First-principles data

Tl2AgBSe4 [P-1]
functional: r2SCAN+rVV10
mean atomic volume: 26 Å3/atom

CsHgBr3 [P63/mmc]
functional: r2SCAN+rVV10
mean atomic volume: 34 Å3/atom
observed: CsHgBr3 (P32): volume 37.04 Å³/atom (296 K, diffraction)

Sr3Fe2O5(OH)2 [I4/mmm]
functional: DFT (PBE)
mean atomic volume: 14 Å3/atom

ThSbN [I41/amd]
functional: r2SCAN meta-GGA
mean atomic volume: 23 Å3/atom

La2AuTl [Amm2]
functional: r2SCAN meta-GGA
mean atomic volume: 30 Å3/atom

LaNiPt4 [P6/mmm]
functional: r2SCAN meta-GGA
mean atomic volume: 18 Å3/atom

ThMn2P2 [I4/mmm]
functional: r2SCAN meta-GGA
mean atomic volume: 17 Å3/atom

GdScBe2Si2 [P-6m2]
functional: r2SCAN meta-GGA
mean atomic volume: 16 Å3/atom

Be2CrF6 [P-1]
functional: r2SCAN+U
mean atomic volume: 13 Å3/atom

EuMg(CO3)2 [R-3]
functional: r2SCAN meta-GGA
mean atomic volume: 11 Å3/atom

CaScSi [I4/mmm]
functional: r2SCAN meta-GGA
mean atomic volume: 24 Å3/atom

SrCaSn2N4 [R-3m]
functional: r2SCAN+rVV10
mean atomic volume: 14 Å3/atom